Computed values

compound & symmetry & lab value & theory & calculated band gap Eg [eV] \\
\hline
TiW2Si6 & I4/mmm & - & r2SCAN & 0.00 \\
Ba3Ti3O6(BO3)2 & P31m, no. 157 & - & r2SCAN & 3.03 \\
AlN & F-43m & band gap = 5.34 eV (zinc blende, indirect) & r2SCAN+rVV10 & 3.90 \\
Ca3ZnO4 (calcium zinc oxide) & Cm, no. 8 & - & r2SCAN & 2.77 \\
lithium fluoride & - & band gap = 14.2 eV & r2SCAN0 & 13.31 \\
Ag2HgSe2 (silver mercury selenide) & C2/m, no. 12 & - & HSE06 & 1.20 \\
Y3BiTe3 & P21/m & - & r2SCAN+rVV10 & 0.00 \\
scheelite-type thallium perrhenate & - & - & an optimally tuned hybrid with spin-orbit coupling & 5.52 \\
Cd5Te4S & Imm2 & - & HSE06 & 1.37 \\
Ru-In compound RuIn3 & P4_2/mnm, no. 136 & - & HSE06 & 0.56 \\
fergusonite YNbO4 & C2/c & band gap = 4.56 eV (monoclinic fergusonite, powder, 300 K, diffuse reflectance) & an optimally tuned hybrid with spin-orbit coupling & 5.83 \\
BiAlSeCl4 & I-4, no. 82 & - & HSE06 & 3.42 \\
Be2(BO3)F & R-3c, no. 167 & - & HSE06 & 8.16 \\
LaBi7Ti6O24 (lanthanum bismuth titanium oxide) & P1, no. 1 & - & HSE06 & 3.83 \\
cubic pyrochlore scandium pyrogermanate & - & - & G0W0 with spin-orbit coupling & 6.44 \\
Cu2CdCl4 (copper cadmium chloride) & P-42m, no. 111 & - & HSE06 & 2.52 \\